Calculated properties

| formula | space group | case | functional | remark | effective mass of electrons [m₀] | observed |
|---|---|---|---|---|---|---|
| AlGaInP₃ | Cm | -4.5% [010] uniaxial strain, lateral dimensions fixed | r2SCAN | - | 0.33 | - |
| BiNaTe₂ | I4₁/amd | - | r2SCAN | - | 0.07 | - |
| Zn₇S₂Se₅ | R3m | - | PBE | - | 0.11 | - |
| Ga₂InB₃N₆ | P3m1 | at 4.5 GPa | r2SCAN | - | 0.54 | - |
| FeLiNa₂F₆ | P-3m1 | - | AM05 | doubtful | 6.83 | - |
| GaIn₄BN₆ | Cm | - | PBEsol | - | 0.09 | - |
| calcite-type GaBO3 | R-3c | -1% uniaxial strain along [1-100] | PBEsol | - | 0.59 | - |
| CsCl-type TlBr | Pm-3m | - | LDA | - | 0.15 | electron mass = 0.5 m_e (cubic, polaron) |
| AlGaIn₃P₅ | Imm2 | shear strain of +1.8% between the [100] and [010] directions | AM05 | - | 0.12 | - |
| dirubidium trisulfide (Rb₂S₃) | Cmc2₁ | (100) plane strained biaxially by +1% | GLLB-SC | - | 0.75 | - |
| SnGeO₄ | Pmn2₁ | +1% uniaxial strain parallel to [100] | LDA | - | 0.20 | - |
| BaMgOS | Cmcm | - | PBEsol | - | 0.49 | - |
| ScInN2 | R-3m | - | LDA (VWN) | - | 0.70 | - |
| Pb₂MgS₂Se | Imm2 | - | optB86b-vdW | - | 0.24 | - |
| Cu₂Ag₂TeO₆ | C2/m | - | PBEsol | doubtful | 4.79 | - |
| HgCaMg₂O₄ | R3m | at 15 GPa | r2SCAN+D3(BJ) | - | 0.50 | - |
| strontium hafnium sulfide (SrHfS₃) | P4mm | - | PBEsol | - | 0.24 | - |
| gamma-copper monoiodide | - | ε_biax = +2% in the (111) plane, all other strains zero | PBE | - | 0.15 | unstrained CuI (F-43m): electron mass = 0.3 m_e (quoted handbook value) |
| Ruddlesden–Popper Nb₂SrLi₂O₇ | I4/mmm | - | LDA | - | 0.40 | - |
| GeSi₉ | I-4 | - | PBEsol | doubtful | 0.26 | - |
| AlSc₂N₃ | C2/m | - | GLLB-SC | - | 0.37 | - |
| Zn₅S₃Te₂ | C2 | +3% uniaxial strain parallel to [010] | PBEsol | - | 0.12 | - |
| WTiBi₂O₈ | C2 | +1.2% uniaxial strain parallel to [010] | PBE | - | 0.86 | - |
| BaSrZr2O6 | Pmm2 | - | PW91 | - | 0.59 | - |
| Zn₄Cd₃MgO₈ | Pm | +0.75% uniaxial strain parallel to [001] | PBE | - | 0.11 | - |
| Al₂LuLaO₆ | P-3m1 | - | PBEsol | - | 0.38 | - |
| Li₆O₂ClBr | P4/mmm | - | PBEsol | doubtful | 0.42 | - |
| Sr2ZrSnO6 | C2/m | - | PBEsol | - | 0.49 | - |
| ZnCdSe₂ | P-4m2 | - | r2SCAN | - | 0.11 | - |
| YLuSe2F2 | R-3m | -0.8% biaxial strain in the (0001) plane | r2SCAN+D3(BJ) | - | 0.50 | - |
| ZrLaNO₂ | Pmma | - | PBEsol | - | 0.51 | - |
| NbTa₃O₁₀ | Pm | at 20 GPa | PBEsol | - | 0.52 | - |